Simulation summary

RPBE run on InN, (112̄0) surface, 8.8 Å film (remark: doubtful: it includes the strain energy of another functional's geometry) finished: surface energy per unit area = 1.14 J/m^2
PBEsol run on KNa3Te2O6 in P-3 finished: crystallographic density D_x = 3.949 g/cm3, mean nearest-neighbor separation = 2.100 Å, lattice constant a = 5.923 Å, lattice parameter c = 6.357 Å, average distance from K to its 6 nearest neighbors = 2.632 Å, average distance from Na to its 6 nearest neighbors = 2.610 Å
LDA run on HfSSe in P3m1, No. 156, nanosheet, 5 layers (remark: doubtful) finished: conduction band minimum below the vacuum level = 5.29 eV
SevenNet-l3i5+D3(BJ) (machine-learned potential) run on BiCl₈Hg₃S₂Sb in Cm, No. 8 finished: formation energy per atom = -0.81 eV/atom
PBE run on GaIn₅Te₆, nanosheet (remark: doubtful: it includes the strain energy of another functional's geometry) finished: formation energy per atom = -0.33 eV/atom
PBE run on BaH₃NSe₆Sr in P6̄2c, No. 190 finished: mean atomic volume = 23.8 Å³/atom
rev-vdW-DF2 run on α-OSn in P4/nmm, No. 129, under +1.2% of biaxial strain in the (001) plane finished: N(E) within ~0.4 eV of E_F = 0.030 states/eV per atom
rev-vdW-DF2 run on BP in P6₃/mmc, No. 194 finished: calculated E_g = 0.00 eV [experiment: BP (F-43m): band gap = 2.0 eV (300 K)]
PBE run on Ge4Si in C2/m, (100) surface, 17.4 Å film, hydrogen-capped finished: conduction band minimum below the vacuum level = 3.89 eV
SevenNet-0 (machine-learned potential) run on GeSbZr in P4/nmm, No. 129 finished: mean atomic volume = 21.4 Å³/atom
PBEsol run on BrH₂LiO in Cmcm, No. 63, substitutional Se impurity at the Br site (Se_Br), 1 in 8 finished: net spin magnetic moment per cell = 1 μB, maximum local spin moment = 0.345 μB
r²SCAN+rVV10 run on CaCd₄Sb₄Sr in C2/m, No. 12 finished: formation energy per atom = -0.60 eV/atom
HSE06@PBE run on t-HfO₂, neutral missing Hf atom (v_Hf), under +3% of biaxial strain in the (001) plane, 24-atom cell finished: calculated maximum gap around the Fermi energy = 4.112 eV, calculated energy of the lowest unoccupied state relative to the highest occupied state = 1.443 eV, net spin magnetic moment per cell = 4 μB, maximum local spin moment = 0.380 μB [experiment: undoped HfO2 (phase not stated): band gap = 5.68 eV]
PET-OMAD-S (machine-learned potential) run on CsKNa₂Se₂ in P4̄m2, No. 115 finished: highest Γ-point phonon frequency of the simulation cell = 156.8 cm-1
PBE run on LaO₆ScY₂ in R3, No. 146, substitutional Ca impurity at the Y site (Ca_Y) (site 2 of 2), 1 in 6 finished: net spin magnetic moment per cell = 1 μB, maximum local spin moment = 0.170 μB
r2SCAN run on MnCo in Pm-3m, (110) surface, 6.0 Å film finished: N(E) within ~0.2 eV of E_F = 0.907 states/eV per atom, spin polarisation of the electronic states near the Fermi level = 15.57 %, maximum local spin moment = 3.718 μB
PBEsol run on NbTaC2 in P4/mmm, (110) surface, 4.5 Å film finished: WF = 3.34 eV
r2SCAN run on Ni₄O₈SiTi in F4̄3m, No. 216, substitutional Ga impurity at the Ni site (Ga_Ni), 1 in 8 finished: net spin magnetic moment per cell = 13 μB, maximum local spin moment = 1.588 μB
HSE06@PBE run on AlAs₄Ga₄P in Cm, No. 8, (010) surface, 4.0 Å film finished: calculated E_g = 2.38 eV
PBEsol run on CNNbTa in P3m1, No. 156 (remark: without LO-TO splitting) finished: maximum zone-center phonon frequency (no LO-TO splitting) = 737 cm-1
PBEsol run on Sc2FeO3S in P-6m2, P substituting for S, 1 in 4 finished: lattice constant a = 3.304 Å, lattice parameter c = 10.69 Å, average bond length at the dopant site (6 nearest neighbors) = 2.644 Å, volume change per atom = 1.042 %
SevenNet-0 (machine-learned potential) run on AsIn₃NSb in P3m1, No. 156, substitutional Si impurity at the As site (Si_As), 1 in 4 finished: substitution energy E_sub = 0.95 eV
Stillinger-Weber (force field) run on Cd₂HgSeTe₂ in P3m1, No. 156 finished: G_H = 19.66 GPa, isotropic Young's modulus in the Voigt–Reuss–Hill (VRH) scheme = 51.52 GPa, second-order elastic constant C11 = 74.26 GPa, second-order elastic constant C12 = 32.88 GPa, second-order elastic constant C13 = 29.37 GPa, second-order elastic constant C33 = 75.76 GPa
HSE06@PBE run on Sn3Se2Te in P-3m1, (11-20) surface, 8.7 Å film finished: calculated E_g = 1.15 eV